Computed values

DFT-HSE06 gives La$_3$Ni in Pnma, No. 62 a volume of 31.0 Å³/atom.
B3LYP predicts that corundum-type Mg$_4$Ta$_2$O$_9$ in P$\bar{3}$c1, No. 165 has a computed band gap of 6.26 eV.
DD-r2SCANH gives wurtzite BeO in P63mc (on the r2SCAN structure) a computed band gap of 11.73 eV. In the lab, it shows a band gap of 10.6 eV (wurtzite).
MS2 predicts that α-quartz-type GaAsO4 in P3121 has a rigidity modulus μ of the isotropic aggregate of 23.3 GPa, a tensile modulus (isotropic) of 57.6 GPa, a ν$_{iso}$ of 0.234, an elastic stiffness constant C$_{11}$ of 54.8 GPa, an elastic stiffness constant C$_{12}$ of 18.1 GPa and an elastic stiffness constant C$_{13}$ of 23.5 GPa. Measurements on GaAsO4 (P3121) find a C11 of 59.32 GPa (single crystal, Brillouin spectroscopy) and a C12 of 21.1 GPa (single crystal, Brillouin spectroscopy).